{"formula": "orthorhombic stannic oxide (SnO2)", "sg": "Pbca", "xc": "r2SCAN", "mean atomic volume [Å^3/atom]": 12.7, "lab value": "SnO2 (P42/mnm): volume 11.91 Å³/atom (diffraction)"}
{"formula": "monoclinic BaAg2SnSe4", "sg": "P2", "xc": "r2SCAN", "mean atomic volume [Å^3/atom]": 27.5, "lab value": "BaAg2SnSe4 (I222): volume 27.81 Å³/atom (298 K, diffraction)"}
{"formula": "cubic LiLuRhSb", "sg": "F-43m", "xc": "HISS", "mean atomic volume [Å^3/atom]": 17.2}
{"formula": "hexagonal Ru7Co", "sg": "P-6m2", "xc": "PBEsol", "mean atomic volume [Å^3/atom]": 13.0}
{"formula": "BaTiO3", "sg": "Amm2", "xc": "r2SCAN", "mean atomic volume [Å^3/atom]": 13.0, "lab value": "volume 12.85 Å³/atom (diffraction)"}
{"formula": "MgCdZn2O4", "sg": "I-42m", "xc": "r2SCAN", "mean atomic volume [Å^3/atom]": 12.8}
{"formula": "Lu4CO3", "sg": "Cmmm", "xc": "MACE-MPA-0 (machine-learned potential)", "mean atomic volume [Å^3/atom]": 13.4}
{"formula": "hexagonal NaLaNiCuAs2", "sg": "P-6m2", "case": "+0.8% biaxial strain in the (0001) plane", "xc": "r2SCAN", "mean atomic volume [Å^3/atom]": 20.5}
{"formula": "FeGaAl", "sg": "I4mm", "xc": "r2SCAN+rVV10", "mean atomic volume [Å^3/atom]": 12.4}
{"formula": "hexagonal AgCu3Au3In", "sg": "P-6m2", "case": "at 9 GPa", "xc": "r2SCAN", "mean atomic volume [Å^3/atom]": 15.0}
{"formula": "Y2TaNbO8", "sg": "P2", "xc": "PBEsol", "mean atomic volume [Å^3/atom]": 12.0}
{"formula": "In5GaN5As", "sg": "Cm", "case": "+1% biaxial strain in the (001) plane", "xc": "GFN1-xTB (tight binding)", "mean atomic volume [Å^3/atom]": 17.8}
{"formula": "rhombohedral CaPd4In2Sn", "sg": "R-3m", "xc": "HSE03", "mean atomic volume [Å^3/atom]": 18.6}
{"formula": "Y3Au2Ag3", "sg": "P-62m", "case": "+1% uniaxial strain along [11-20]", "xc": "r2SCAN", "mean atomic volume [Å^3/atom]": 22.7}
{"formula": "monoclinic Rh5Ni4", "sg": "C2/m", "xc": "PET-OMat-S (machine-learned potential)", "mean atomic volume [Å^3/atom]": 12.7}
{"formula": "tetragonal Ag3Zn2F7", "sg": "I4/mmm", "case": "at 4 GPa", "xc": "PBEsol", "mean atomic volume [Å^3/atom]": 12.6}
{"formula": "monoclinic Nb2Se", "sg": "C2/m", "xc": "GFN1-xTB (tight binding)", "mean atomic volume [Å^3/atom]": 18.3, "lab value": "volume 18.51 Å³/atom (diffraction)"}
{"formula": "AlGaO3", "sg": "C2/c", "xc": "r2SCAN", "mean atomic volume [Å^3/atom]": 9.8}
{"formula": "1T-palladium diselenide", "xc": "optPBE-vdW", "mean atomic volume [Å^3/atom]": 20.9, "lab value": "PdSe2 (Pbca): volume 21.20 Å³/atom (diffraction)"}
{"formula": "rhombohedral Rb3SbF6", "sg": "R3", "case": "-2% biaxial strain in the (0001) plane", "xc": "HSE06", "mean atomic volume [Å^3/atom]": 21.1}
{"formula": "triclinic C20H16Br2", "sg": "P-1", "case": "-0.8% biaxial strain in the (001) plane", "xc": "rVV10", "mean atomic volume [Å^3/atom]": 10.1, "lab value": "unstrained C20H16Br2 (P-1): volume 10.60 Å³/atom (133 K, diffraction)"}
{"formula": "gray As", "sg": "R-3m", "case": "+4.5% uniaxial strain along [11-20]", "xc": "rVV10", "mean atomic volume [Å^3/atom]": 24.0, "lab value": "unstrained As (R-3m): volume 21.30 Å³/atom (4 K, diffraction)"}
{"formula": "rhombohedral Hf4AuCu2Ga", "sg": "R-3m", "xc": "r2SCAN", "mean atomic volume [Å^3/atom]": 17.8}
{"formula": "rock-salt mercuric selenide", "sg": "Fm-3m", "case": "at 4.5 GPa", "xc": "mBEEF", "mean atomic volume [Å^3/atom]": 22.1, "lab value": "HgSe (F-43m) at ambient pressure: volume 27.98 Å³/atom (diffraction)"}